Simulation summary

With v2-sregTM, we obtain for Ir3Te4 (space group R-3m) (-1.6% biaxial strain in the (11-20) plane) a computed band gap of 0.00 eV. Calculations on Y₄Zn₄AlPb (space group P4/m) with GGA-PBEsol yield a volume of 21.7 Å³/atom. With PBEsol+DMFT, we obtain for Y₂MnZrS₆ (space group R3) (under biaxial strain of +1.6% in the (101̄0) plane) a computed band gap of 1.95 eV. With PET-OMat-S (machine-learned potential), we obtain for Sc₂InTe (space group P6₃/mmc) a formation energy of -0.68 eV/atom. With TM, we obtain for Ni₃CuSn₃ (space group Cm) a computed band gap of 0.00 eV. With r²SCAN, we obtain for D022 VAl3 (space group I4/mmm) a density of states within about 0.2 eV of the Fermi level of 0.217 states/eV per atom and a mean Fermi velocity of 2.116 10⁵ m/s. Calculations on wolframite-type InTaO₄ (under biaxial strain of -0.5% in the (001) plane) with GGA-PBEsol yield a volume of 12.0 Å³/atom. In the lab, unstrained InTaO4 (P2/c) shows a volume of 11.98 Å³/atom (diffraction). Calculations on Zr3W2 (space group I4/mmm) (+1.6% uniaxial strain along [001]) with MACE-MPA-0 (machine-learned potential) yield an energy relative to the unstrained cell of 1.577 meV/atom and a uniaxial stress, positive in tension of 1.626 GPa. With r²SCAN, we obtain for ordered NbMnNiAl₀.₇₅Ga₀.₂₅ (space group P4̄3m) a volume of 13.2 Å³/atom. With r²SCAN, we obtain for Ga₃B₂N₄Sb (space group Cm) a volume of 14.4 Å³/atom. With HSE06, we obtain for Fe2Pt7 (space group Fmmm) a density of states within about 0.2 eV of the Fermi level of 0.329 states/eV per atom, a spin polarisation near the Fermi level of -10.78 % and a largest spin moment on one atom of 3.774 μB. Calculations on PbCdSn₂Se₄ (space group Imma) with r²SCAN yield a volume of 26.8 Å³/atom.